Calculated properties

- Al4Te2SeS (P3m1), +1% uniaxial strain along [1-100]: PBE+D3(BJ) average transverse strain -0.226 %
- GeSi4C4Sn (P3m1): SCAN near-Fermi-level density of states (DOS, window half-width ≈ 0.2 eV) 0.089 states/eV per atom
- VNi3Si8 (Cmmm): PET-OMat-S (machine-learned potential) formation energy -0.24 eV/atom
- Fe3Co2Ni7 (Pmmm): EAM (force field) volume per atom 11.1 Å3/atom
- CoPd2Au2Cu (Pm), -2% biaxial strain in the (001) plane: DFT (PBE) total magnetic moment per atom 0.37 μB per atom
- Bi2Sb4Se2Te7 (Cm), (100) biaxial strain, ε = -1.5%: PBE+D3(BJ) maximum distance from Sb to its first-shell neighbors 3.210 Å, (100) out-of-plane strain 0.823 %
- In4PAs3 (R3m): PET-OMAD-S (machine-learned potential) lowest q = 0 optical phonon frequency ν_opt (minus sign if imaginary) 35.47 cm⁻¹
- MoW2 (P-3m1): DFT (PBEsol) mass per unit volume 16.45 g/cm^3, average nearest-neighbor distance 2.725 Å, a-axis length 4.454 Å, unit cell dimension c 2.725 Å, average distance from the Mo site to its 8 nearest neighbors 2.725 Å
- Ba3ZrSn2O9 (P4/mmm), (001) biaxial strain, ε = +2.4%: DFT (PBE) (remark: doubtful) direction-averaged hole mass mh (harmonic mean) 1.261 mₑ
- GeSi3O8 (C2/m), uniaxially strained by +1% along [001]: DFT-LDA direction-averaged hole mass mh (harmonic mean) 1.238 mₑ, strain-induced change in total energy 0.646 meV/atom, uniaxial stress (+ tensile, − compressive) 2.887 GPa
- PdNi3Al4 (P4/mmm): r2SCAN meta-GGA near-Fermi-level density of states (DOS, window half-width ≈ 0.2 eV) 0.375 states/eV per atom
- TaNb2CN2 (P3m1), (0001) biaxial strain, ε = +1.5%: DFT (PBEsol) volume per atom 11.1 Å3/atom
- ZrTiO4 (Cmmm), (001) biaxial strain, ε = -0.5%: PET-OMAD-S (machine-learned potential) volume per atom 11.4 Å3/atom
- Si4GeSn3 (P2), uniaxially strained by +3% along [010]: DFT (PBEsol) calculated E_gap 0.00 eV
- AgCrP2Se6, 2D sheet, uniaxially strained in-plane by +3.6%, normal to a shortest lattice vector: HSE06 hybrid DFT calculated E_gap 1.75 eV
- ZnSnO3 (C2/m), uniaxially strained by +1% along [010]: DFT (PBE) calculated E_gap 0.69 eV [experimental value: unstrained ZnSnO3 (R-3): optical gap = 3.7 eV (at an unstated temperature, by optical absorption)]
- TaW3C2 (P63/mmc): DFT (PBEsol) volume per atom 12.7 Å3/atom
- HfNF (F-43m): PET-MAD-S 1.6+D3(BJ) (machine-learned potential) formation energy -2.64 eV/atom
- BaMnPbBi (Imm2), uniaxially strained by +3.6% along [001]: DFT (PBE) a-axis length 4.504 Å, length of lattice vector b 4.602 Å, unit cell dimension c 25.79 Å, mass per unit volume 7.561 g/cm^3, average nearest-neighbor distance 3.128 Å, shortest Ba–neighbor distance in the first coordination shell 3.574 Å
- TaV5N6 (P-6m2), cell parameters taken from TaW5N6: DFT (PBE) near-Fermi-level density of states (DOS, window half-width ≈ 0.4 eV) 0.227 states/eV per atom
- CuGaSSe (Cc): r2SCANh calculated E_gap 1.62 eV [experimental value: CuGaSSe (I-42d): optical gap = 1.92 eV (absorption)]
- NbWSi4 (C2/m): PET-OMAD-S (machine-learned potential) bulk elastic modulus 185 GPa
- 2H-CuAlO2: r2SCAN meta-GGA VRH shear modulus G 88.43 GPa, modulus of elasticity (Hill average) 229.4 GPa, second-order elastic constant C11 319.0 GPa, second-order elastic constant C12 81.43 GPa, second-order elastic constant C13 90.83 GPa
- MnP-type NiSi (Pnma): DFT (PBE) density of states at the Fermi level 0.235 states/eV per atom
- Li3La (P4/mmm): SCAN volume per atom 27.5 Å3/atom
- Si8CGe7 (Amm2), uniaxially strained by +1% along [100]: DFT (PBEsol) near-Fermi-level density of states (DOS, window half-width ≈ 0.4 eV) 0.084 states/eV per atom, strain-induced change in total energy 0.755 meV/atom, uniaxial stress (+ tensile, − compressive) 1.288 GPa
- HfSnF8 (P2): PBE+D3(BJ) mass per unit volume 5.458 g/cm^3, average nearest-neighbor distance 1.986 Å, a-axis length 4.983 Å, length of lattice vector b 5.382 Å, unit cell dimension c 5.237 Å, cell angle beta (conventional cell) 103.3 deg
- ScTaO4 (P-4m2): DFT (PBEsol) mass per unit volume 7.726 g/cm^3, average nearest-neighbor distance 2.015 Å, a-axis length 3.484 Å, unit cell dimension c 5.134 Å, average distance from the Sc site to its 4 nearest neighbors 2.051 Å
- cubic LaTiO3 (Pm-3m): DFT (PBE) volume per atom 12.4 Å3/atom [experimental value: volume = 12.05 Å³/atom (diffraction)]
- Ca3VO4 (Pm-3m): CHGNet 0.3.0 (machine-learned potential) volume per atom 13.4 Å3/atom
- ScIn2GaO6 (R3), (0001) biaxial strain, ε = +1.2%: MACE-MPA-0 (machine-learned potential) strain-induced change in total energy 3.360 meV/atom, average of the two in-plane principal stresses (tension taken as positive) 3.670 GPa
- La2O2Te (I4/mmm): PBE0 calculated Eg^dir 3.793 eV